orthorhombic V48Ga15BC16 in Fmm2 by r2SCAN meta-GGA → net moment 0.00 μB per atom
trigonal LiLuMgN2 in P3m1 by r2SCAN meta-GGA → volume 11.4 Å³ per atom
Fe(NO3)F in Pna21 by r2SCAN+U+rVV10 → calculated least direct gap 2.56 eV
triclinic Ga24IrB7N32 in P1 by HSE06 hybrid DFT → volume 10.5 Å³ per atom
hexagonal HfWC2 in P6_3/mmc, H(i) center by r2SCAN meta-GGA → binding energy of one added H atom -1.86 eV, volume that one added H atom takes up 2.3 Å³, change of the cell's net moment with one H atom added 0.00 μB
tetragonal CuMgHgInS4 in I-4 by HSE06 hybrid DFT → calculated least direct gap 1.61 eV, calculated band gap with spin-orbit coupling 1.60 eV, density 4.83 g/cm³, energy above competing phases 11 meV/atom
orthorhombic Ti2Nb3Al2Si2 in Pnma by r2SCAN meta-GGA → energy of formation -0.51 eV per atom
Na2Si2O5 in I4cm by r2SCAN meta-GGA → shear modulus 17 GPa, Young's modulus 44 GPa [experiment: Na2Si2O5 (amorphous): shear modulus 22.9 GPa, Young's modulus 60.3 GPa]
orthorhombic Ca4H5(NH)(NH2) in Pmc2_1 by r2SCAN meta-GGA → energy of formation -0.64 eV per atom
monoclinic InGaTa4Te4 in C2/m by r2SCAN meta-GGA → energy of formation -0.38 eV per atom
monoclinic NaCdAlS3 in Cc by r2SCAN+rVV10 → density 3.04 g/cm³, energy above competing phases 27 meV/atom, cohesive energy 3.75 eV/atom
IrSiS in P21/c, (001) surface by r2SCAN+rVV10 → surface energy 1.38 J/m²
β-digallium triselenide in Cc by DD-r2SCANH with spin-orbit coupling → calculated band gap 2.35 eV [experiment: band gap 2.04 eV (β, 77 K, indirect, electroabsorption)]
MgAl2O4 spinel in Fd-3m by r2SCAN meta-GGA → volume 9.4 Å³ per atom [experiment: volume 9.42 Å³/atom (diffraction)]
trigonal IrTe in P-3m1 by r2SCAN+D4 → density 11.26 g/cm³, states at Fermi level 0.691 per eV per atom
cubic HgIn2Se2S2 in F-43m by r2SCAN+rVV10 → shear modulus 19 GPa, Young's modulus 52 GPa
CrSi2-type tantalum digermanide(11-20) by r2SCAN meta-GGA → surface energy 1.54 J/m²
NaBiS2 in P41212, (201) surface by r2SCAN meta-GGA → surface energy 0.32 J/m²
orthorhombic YRu2B2(110) in Fddd by r2SCAN meta-GGA → work function 4.65 eV
tetragonal CsCoGa4Sb2 in P4/mmm by r2SCAN meta-GGA → volume 24.2 Å³ per atom
orthorhombic Pd3AsS5(001) in P2_12_12_1 by r2SCAN meta-GGA → adsorption energy of whole H2S in r2SCAN -0.39 eV
trigonal HfTi2Sn3B2O9N2 in P3 by HSE06 hybrid DFT → calculated band gap 2.45 eV
orthorhombic HfRh in Pmma by r2SCAN meta-GGA → density 13.56 g/cm³, cohesive energy 6.78 eV/atom, states at Fermi level 0.754 per eV per atom
orthorhombic Mg3Se2S in Immm by r2SCAN+rVV10 → bulk modulus 72 GPa
Sr2CoRuO6 in C2/m, neutral O vacancy, O-rich by r2SCAN meta-GGA → defect formation energy 2.57 eV
trigonal Co2Ni(0001) in P-3m1 by r2SCAN meta-GGA (remark: on (0001), with the saddle 0.42 eV below the gas) → barrier to splitting gaseous H2S in r2SCAN 0.00 eV
orthorhombic Nd2ThPt2 in Pnnm by r2SCAN meta-GGA (remark: 4f moments left out) → largest atomic moment 0.09 μB, magnetisation 0.04 T, size of the spin polarisation at Fermi level 26 %, lead of parallel spins over the best other order 13 meV per magnetic atom
trigonal Cs5Y6CuSe12 in P321 by HSE06 hybrid DFT → calculated band gap 2.34 eV
NiPd4SnSi in P4/mmm by r2SCAN meta-GGA → density 9.95 g/cm³, energy above competing phases 69 meV/atom, cohesive energy 4.64 eV/atom, states at Fermi level 0.17 per eV per atom
Li2MnP4O12 in Pnma by r2SCAN+U → density 2.88 g/cm³, energy above competing phases 10 meV/atom
Ce4NiSb4 in I-42m by r2SCAN meta-GGA (remark: the magnetic order is undecided) → net moment 0.43 μB per atom
trigonal YFe2 in P-3m1 by r2SCAN+rVV10 → volume 18.3 Å³ per atom